Simulation summary

| Formula | Symmetry | System | Method | Remark | Result | measured |
|---|---|---|---|---|---|---|
| CSi3 | P3m1, trigonal | - | DFT-PBE | - | mean density of states in a window of roughly ±0.2 eV centred on EF 0.161 states/eV per atom | - |
| BAl2P2As | I-4m2, tetragonal | - | PET-OMAD-S (machine-learned potential) | - | B0 96 GPa | - |
| CsCl-type AuZn | - | - | DFT-r2SCAN | without LO-TO splitting | highest-frequency Γ mode without LO–TO splitting 136 cm⁻¹ | - |
| face-centered cubic Ir | - | - | DFT-PBEsol | - | lattice constant a 3.830 Å; density 22.73 g/cm3; average nearest-neighbor distance ⟨dNN⟩ 2.708 Å; average distance from Ir to its 12 nearest neighbors 2.708 Å | a = 3.83 Å (fcc, 298 K), density 22.42 g/cm³ (fcc, 293 K) |
| W2AlN | P63/mmc, hexagonal | - | DFT-r2SCAN | - | ΔEf -0.06 eV atom⁻¹ | - |
| B2 LiMg | - | - | PET-OMAD-S (machine-learned potential) | - | B0 25 GPa | - |
| α-Cr | - | - | LAK | - | average volume per atom 11.7 Å³/atom | volume 11.99 Å³/atom (diffraction) |
| WCu2Pt | P4/mmm | - | DFT-PBEsol | - | ΔEf 0.31 eV atom⁻¹ | - |
| TiAgAl | I4mm, tetragonal | on the lattice of TiCuAl | DFT-PBEsol | - | mean density of states in a window of roughly ±0.2 eV centred on EF 0.524 states/eV per atom; Fermi-surface average of vF 3.854 10⁵ m/s; unscreened plasma energy averaged over polarisation directions 4.168 eV; Drude plasma frequency for light polarized in the basal plane 4.184 eV; Drude plasma frequency for light polarized along c 4.133 eV; (ρλ)_avg over directions 12.69 10⁻¹⁶ Ω m² | - |
| tetragonal PtS | - | at 2.5 GPa | DFT-PBEsol | - | average volume per atom 18.0 Å³/atom | PtS (P42/mmc) at ambient pressure: volume 18.36 Å³/atom (diffraction) |
| zinc-blende GaSb | F-43m, cubic | +3% uniaxial strain along [001] | PW91 | - | strain-induced change in total energy 4.379 meV per atom; uniaxial normal stress (compression negative) 1.696 GPa | - |
| TaW7 | Im-3m, cubic | - | MACE-MPA-0 (machine-learned potential) | - | ΔEf -0.05 eV atom⁻¹ | - |
| Rh3Ni | P-6m2 | - | PET-OMAD-S (machine-learned potential) | - | average volume per atom 12.8 Å³/atom | - |
| ordered Ta1.5Nb0.5C | P3m1, trigonal | - | DFT-PBEsol | - | B0 262 GPa | - |
| cuprite-type Ag2O | - | at 12 GPa | DFT-r2SCAN | - | average volume per atom 16.1 Å³/atom | Ag2O (Pn-3m) at ambient pressure: volume 17.50 Å³/atom (diffraction) |
| β-LuBO3 | - | - | DFT-PBEsol | - | elastic constant C33 171.7 GPa; elastic constant C44 69.28 GPa; isotropic Poisson ratio (VRH) 0.314; vL (polycrystal) 5.939 km s⁻¹; isotropic aggregate VS 3.093 km s⁻¹; θD^el 460.0 K | - |